When FrKBr2 (space group R-3m) is calculated with HSE12, the cell volume per atom is 44 Å^3/atom.
We ran HSEsol on delafossite AgInO2 (space group R-3m) (-2.4% uniaxial strain parallel to [1-100]) and found that its cell volume per atom is 14 Å^3/atom. In experiments on unstrained AgInO2 (R-3m), the volume is 14.63 Å³/atom (diffraction).
When Y2Co3Al (space group R-3m) is calculated with vdW-DF3-opt1, the cell volume per atom is 15 Å^3/atom.
When PbLa2TiO6 (space group P21/c) is calculated with DFT (PBEsol), the cell volume per atom is 14 Å^3/atom.
When Ca3BBiO3 (space group P63/mmc) is calculated with SCAN+rVV10, the cell volume per atom is 18 Å^3/atom.
We ran DFT-LDA on HfSnS4 (space group P-3m1) and found that its cell volume per atom is 21 Å^3/atom.
We ran r2SCAN+rVV10 on TiAgNiAl (space group F-43m) and found that its cell volume per atom is 14 Å^3/atom.
We ran vdW-DF3-opt1 on L12 ZrAl3 (space group Pm-3m) and found that its cell volume per atom is 17 Å^3/atom. Experiment gives ZrAl3 (I4/mmm) a volume of 17.28 Å³/atom (diffraction).
We ran DFT (PBEsol) on Ga2Al2P3N (space group R3m) and found that its cell volume per atom is 18 Å^3/atom.
We ran DFT (PBEsol) on CaB2C2 (space group Pnnm) and found that its cell volume per atom is 11 Å^3/atom.
When SrCaCu2 (space group Amm2) is calculated with PET-OMat-S (machine-learned potential), the cell volume per atom is 26 Å^3/atom.
When InP (space group P42/mnm) is calculated with optB88-vdW, the cell volume per atom is 28 Å^3/atom. When InP (F-43m) is measured, the volume is 25.41 Å³/atom (diffraction).
When RbTe (space group Pbam) is calculated with r2SCAN+D3(BJ), the cell volume per atom is 39 Å^3/atom.
We ran DFT (PBEsol) on Ag3As11 (space group Cm) (+2% biaxial strain in the (001) plane) and found that its cell volume per atom is 25 Å^3/atom.
When Nb2VRh (space group P4/mmm) (ε_biax = +3% in the (001) plane) is calculated with DFT (PBEsol), the cell volume per atom is 16 Å^3/atom.
We ran HSE06 hybrid DFT on InGa2BSb3P (space group Cm) and found that its cell volume per atom is 25 Å^3/atom.